r2SCAN+rVV10 gives FeCo₃Mn₄ (Im3̄m, no. 229) (remark: doubtful) a mean density of states in a window of roughly ±0.2 eV centred on EF of 0.640 states/eV per atom, a near-EF spin polarization of 87.00 % and a largest local spin magnetic moment μ_spin of 3.195 Bohr magnetons.

HSE06 predicts that Y4PdZn (P4/mmm) has a mean density of states in a window of roughly ±0.2 eV centred on EF of 0.652 states/eV per atom, a Hill-averaged shear modulus GH of 31.97 GPa, a Young's modulus (Voigt–Reuss–Hill average) of 80.78 GPa, a C11 of 108.2 GPa, a C12 of 38.51 GPa and a C13 of 36.25 GPa.

r2SCAN+rVV10 gives LuCoPO (P4/nmm) (-1.5% biaxial strain in the (001) plane) a mean density of states in a window of roughly ±0.2 eV centred on EF of 0.235 states/eV per atom, a near-EF spin polarization of 39.39 %, a largest local spin magnetic moment μ_spin of 0.493 Bohr magnetons, a strain energy of 5.348 meV atom⁻¹ and an avg. in-plane stress (+ = tension) of -4.215 GPa.

PBEsol predicts that rock-salt HfC (Fm3̄m, no. 225) has a mean density of states in a window of roughly ±0.2 eV centred on EF of 0.142 states/eV per atom, a Hill-averaged shear modulus GH of 193.9 GPa, a Young's modulus (Voigt–Reuss–Hill average) of 464.2 GPa, a C11 of 555.2 GPa, a C12 of 105.8 GPa and a C44 of 175.6 GPa. As measured, HfC (Fm-3m) has a shear modulus of 179 GPa (ceramic, 298 K, self-bonded sintered compact), a Young's modulus of 400 GPa (293 K), a C11 of 500 GPa, a C12 of 114 GPa (B1 NaCl, 298 K) and a C44 of 180 GPa (B1 NaCl, 298 K).

r²SCAN predicts that CaNiZn (Imma, no. 74) has a mean density of states in a window of roughly ±0.2 eV centred on EF of 0.595 states/eV per atom, a direction-averaged ωp of 4.645 eV and a mean ρ0 × λ over crystal directions of 11.98 10⁻¹⁶ Ω m².

PBEsol predicts that Ta₂Co₃Cu (R3̄m, no. 166) has a mean density of states in a window of roughly ±0.2 eV centred on EF of 1.048 states/eV per atom.

PBEsol predicts that Sc₂Pb (P6₃/mmc, no. 194) (lattice fixed to that of Sc₂Sn) has a mean density of states in a window of roughly ±0.2 eV centred on EF of 1.601 states/eV per atom.

PBEsol gives MnCu5 (Cmmm) a mean density of states in a window of roughly ±0.2 eV centred on EF of 0.441 states/eV per atom, a near-EF spin polarization of -36.09 %, a Hill-averaged shear modulus GH of 60.16 GPa, a Young's modulus (Voigt–Reuss–Hill average) of 159.9 GPa, a largest local spin magnetic moment μ_spin of 3.542 Bohr magnetons and a Hill-averaged Poisson ratio of 0.329.

HSE06 predicts that Zn2Si (Fm-3m) has a mean density of states in a window of roughly ±0.2 eV centred on EF of 0.169 states/eV per atom and an average vF of 10.40 10⁵ m/s.

r²SCAN predicts that Y₃RuAu₂ (P4/mmm, no. 123) has a mean density of states in a window of roughly ±0.2 eV centred on EF of 0.554 states/eV per atom, a direction-averaged ωp of 4.986 eV, an unscreened plasma energy in the basal plane of 4.902 eV, an intraband plasma frequency ωp (E ∥ c) of 5.151 eV, a mean ρ0 × λ over crystal directions of 12.89 10⁻¹⁶ Ω m² and a product of resistivity and electron mean free path in the ab plane of 13.19 10⁻¹⁶ Ω m².

LDA predicts that TiHfTaGe₆ (P2, no. 3) (4.5 GPa) has a mean density of states in a window of roughly ±0.2 eV centred on EF of 0.299 states/eV per atom.

r2SCAN+rVV10 predicts that HfCo2Au (P4/mmm) has a mean density of states in a window of roughly ±0.2 eV centred on EF of 0.298 states/eV per atom, an average vF of 3.540 10⁵ m/s, a near-EF spin polarization of -68.67 % and a largest local spin magnetic moment μ_spin of 0.755 Bohr magnetons.